DFT results

Task: estimate the optB88-vdW result for La2Zn17 (space group R-3m) (remark: doubtful: it includes the strain energy of another functional's geometry).
Answer: E_f -0.3 eV atom⁻¹
In the lab, La2Zn17 (R-3m) shows a formation enthalpy of -473 kJ/mol (give or take 0.036, at 298 K, by solution calorimetry in tin).

Q: What does DFT-r2SCAN give for ZrMoSi2 (space group Pmm2)?
A: The E_f is -0.3 eV atom⁻¹.

Q: What does DFT-PBEsol give for a 2D slab of TiPbSe2Te2?
A: The E_f is -0.4 eV atom⁻¹.

Q: What does PET-MAD-S 1.6 (machine-learned potential) give for CdF2 (space group P6222)?
A: The E_f is -2.2 eV atom⁻¹.
In experiments on CdF2 (Fm-3m), the formation enthalpy is -700 kJ/mol (298 K, thermochemical tables).

Q: What does PBE+U give for Gd3Au6Sn3Si2 (space group Pmmn)?
A: The E_f is -0.5 eV atom⁻¹.

Task: estimate the DFT-PBE result for Lu2MnCrC4 (space group Pmmn).
Answer: E_f -0.3 eV atom⁻¹

Task: estimate the DFT (LDA) result for Ni3ZnN (space group Pm-3m).
Answer: E_f -0.3 eV atom⁻¹

Q: What does rev-vdW-DF2 give for ReSnS2Se2 (space group P3m1)?
A: The E_f is -0.2 eV atom⁻¹.

Task: estimate the DFT-PBEsol result for Ga3InSb4 (space group P3m1).
Answer: E_f -0.1 eV atom⁻¹

Task: estimate the PBE+D3(BJ) result for In3GaO6 (space group R-3) (R-3 order with 50% unlike pairs) (remark: doubtful: it includes the strain energy of another functional's geometry).
Answer: E_f -1.6 eV atom⁻¹

Q: What does r2SCAN+rVV10 give for Pb3HfZrSnO9 (space group P3m1) (remark: doubtful: it includes the strain energy of another functional's geometry)?
A: The E_f is -2.5 eV atom⁻¹.

Q: What does DFT-r2SCAN give for GeMoCSn (space group Pmm2) (remark: doubtful: it includes the strain energy of another functional's geometry)?
A: The E_f is 0.6 eV atom⁻¹.